With PET-OMat-S (machine-learned potential), we obtain for ordered Zr<sub>3</sub>Ga<sub>0.5</sub>Al<sub>0.5</sub> (space group P-6m2) an elastic stiffness constant C<sub>44</sub> of 54.96 GPa, a Hill-averaged Poisson ratio of 0.294, a longitudinal wave speed c<sub>L</sub> in a polycrystal of 4.990 km s⁻¹, a S-wave velocity of the polycrystalline material of 2.694 km s⁻¹ and a Θ<sub>D</sub> (elastic) of 324.6 K.

Calculations on AgPbP (space group R3m) with PET-OMat-S+D3(BJ) (machine-learned potential) yield an elastic stiffness constant C<sub>44</sub> of 1.76 GPa and a Hill-averaged Poisson ratio of 0.364.

Calculations on Be<sub>2</sub>CdZn<sub>2</sub>S<sub>5</sub> (space group R3m) with SevenNet-l3i5 (machine-learned potential) yield an elastic stiffness constant C<sub>44</sub> of 26.35 GPa, a Hill-averaged Poisson ratio of 0.319, a longitudinal wave speed c<sub>L</sub> in a polycrystal of 5.549 km s⁻¹, a S-wave velocity of the polycrystalline material of 2.862 km s⁻¹ and a Θ<sub>D</sub> (elastic) of 358.4 K.

Calculations on Hg<sub>4</sub>SSe<sub>2</sub>Te (space group I-42m) with Stillinger-Weber (force field) yield an elastic stiffness constant C<sub>44</sub> of 22.56 GPa, a Hill-averaged Poisson ratio of 0.342, a longitudinal wave speed c<sub>L</sub> in a polycrystal of 3.087 km s⁻¹, a S-wave velocity of the polycrystalline material of 1.512 km s⁻¹ and a Θ<sub>D</sub> (elastic) of 165.3 K.

Calculations on BaAg<sub>2</sub>Ga<sub>2</sub> (space group I4/mmm) with SevenNet-l3i5 (machine-learned potential) (remark: doubtful: it relaxed to a cell whose proportions differ from the given one's by over 8%) yield an elastic stiffness constant C<sub>44</sub> of 19.59 GPa, a Hill-averaged Poisson ratio of 0.360, a longitudinal wave speed c<sub>L</sub> in a polycrystal of 3.214 km s⁻¹, a S-wave velocity of the polycrystalline material of 1.504 km s⁻¹ and a Θ<sub>D</sub> (elastic) of 174.5 K.

With PBEsol, we obtain for Te (space group P3<sub>1</sub>21) an elastic stiffness constant C<sub>44</sub> of 45.53 GPa, a Hill-averaged Poisson ratio of 0.235, a longitudinal wave speed c<sub>L</sub> in a polycrystal of 3.191 km s⁻¹, a S-wave velocity of the polycrystalline material of 1.878 km s⁻¹ and a Θ<sub>D</sub> (elastic) of 195.1 K. In experiments on Te (P3121), the C44 is 30.94 GPa (trigonal, single crystal, 298 K), the Poisson's ratio is 0.33 (hexagonal), the longitudinal speed of sound is 2610 m/s (hexagonal, 293 K), the transverse speed of sound is 1.41 km/s (polycrystal, 98% dense, ultrasonic pulse-echo) and the Debye temperature is 153 K (low-temperature value).

With MACE-MPA-0 (machine-learned potential), we obtain for TaW<sub>6</sub> (space group R-3m) an elastic stiffness constant C<sub>44</sub> of 154.0 GPa, a Hill-averaged Poisson ratio of 0.326, a longitudinal wave speed c<sub>L</sub> in a polycrystal of 5.394 km s⁻¹, a S-wave velocity of the polycrystalline material of 2.743 km s⁻¹ and a Θ<sub>D</sub> (elastic) of 360.9 K.

Calculations on GaAl<sub>2</sub>BSb<sub>4</sub> (space group R3m) with PET-OMat-S (machine-learned potential) yield an elastic stiffness constant C<sub>44</sub> of 27.88 GPa, a Hill-averaged Poisson ratio of 0.264, a Vickers hardness (empirical model) of 4.537 GPa, a longitudinal wave speed c<sub>L</sub> in a polycrystal of 4.444 km s⁻¹, a S-wave velocity of the polycrystalline material of 2.518 km s⁻¹ and a Θ<sub>D</sub> (elastic) of 277.1 K.

With PET-MAD-S 1.6 (machine-learned potential), we obtain for Mg<sub>4</sub>ZnCu<sub>3</sub> (space group P4/mmm) an elastic stiffness constant C<sub>44</sub> of 65.40 GPa, a Hill-averaged Poisson ratio of 0.299, a longitudinal wave speed c<sub>L</sub> in a polycrystal of 4.877 km s⁻¹, a S-wave velocity of the polycrystalline material of 2.609 km s⁻¹ and a Θ<sub>D</sub> (elastic) of 346.8 K.

Calculations on HfPdCuSi2 (space group I-4m2) with PET-OMat-S (machine-learned potential) yield an elastic stiffness constant C<sub>44</sub> of 66.85 GPa, a Hill-averaged Poisson ratio of 0.356, a longitudinal wave speed c<sub>L</sub> in a polycrystal of 4.970 km s⁻¹, a S-wave velocity of the polycrystalline material of 2.352 km s⁻¹ and a Θ<sub>D</sub> (elastic) of 319.4 K.

Calculations on hexagonal InGaO<sub>3</sub> (space group P6<sub>3</sub>/mmc) with PET-OMAD-S (machine-learned potential) yield an elastic stiffness constant C<sub>44</sub> of 89.86 GPa, a Hill-averaged Poisson ratio of 0.314, a longitudinal wave speed c<sub>L</sub> in a polycrystal of 6.476 km s⁻¹, a S-wave velocity of the polycrystalline material of 3.370 km s⁻¹ and a Θ<sub>D</sub> (elastic) of 496.2 K.

Calculations on Ti<sub>2</sub>WIn (space group P4/mmm) with PET-OMat-S (machine-learned potential) yield an elastic stiffness constant C<sub>44</sub> of 76.39 GPa, a Hill-averaged Poisson ratio of 0.276, a longitudinal wave speed c<sub>L</sub> in a polycrystal of 4.913 km s⁻¹, a S-wave velocity of the polycrystalline material of 2.735 km s⁻¹ and a Θ<sub>D</sub> (elastic) of 347.7 K.

With PBEsol, we obtain for BSi<sub>2</sub>As (space group I-42d) an elastic stiffness constant C<sub>44</sub> of 102.5 GPa, a Hill-averaged Poisson ratio of 0.200, a Vickers hardness (empirical model) of 12.65 GPa, a longitudinal wave speed c<sub>L</sub> in a polycrystal of 7.826 km s⁻¹, a S-wave velocity of the polycrystalline material of 4.795 km s⁻¹ and a Θ<sub>D</sub> (elastic) of 623.3 K.

With SevenNet-0 (machine-learned potential), we obtain for Ti<sub>2</sub>N (space group P6<sub>3</sub>/mmc) an elastic stiffness constant C<sub>44</sub> of 36.37 GPa, a Hill-averaged Poisson ratio of 0.299, a longitudinal wave speed c<sub>L</sub> in a polycrystal of 6.920 km s⁻¹, a S-wave velocity of the polycrystalline material of 3.703 km s⁻¹ and a Θ<sub>D</sub> (elastic) of 539.8 K.

Calculations on Nb<sub>2</sub>Ni (space group I4/mcm) with PET-OMat-S (machine-learned potential) yield an elastic stiffness constant C<sub>44</sub> of 59.10 GPa, a Hill-averaged Poisson ratio of 0.358, a longitudinal wave speed c<sub>L</sub> in a polycrystal of 5.548 km s⁻¹, a S-wave velocity of the polycrystalline material of 2.609 km s⁻¹ and a Θ<sub>D</sub> (elastic) of 348.5 K.

With PBEsol, we obtain for Ca6TiS8 (space group Fm-3m) an elastic stiffness constant C<sub>44</sub> of 29.54 GPa, a Hill-averaged Poisson ratio of 0.233, a longitudinal wave speed c<sub>L</sub> in a polycrystal of 6.308 km s⁻¹, a S-wave velocity of the polycrystalline material of 3.721 km s⁻¹ and a Θ<sub>D</sub> (elastic) of 432.3 K.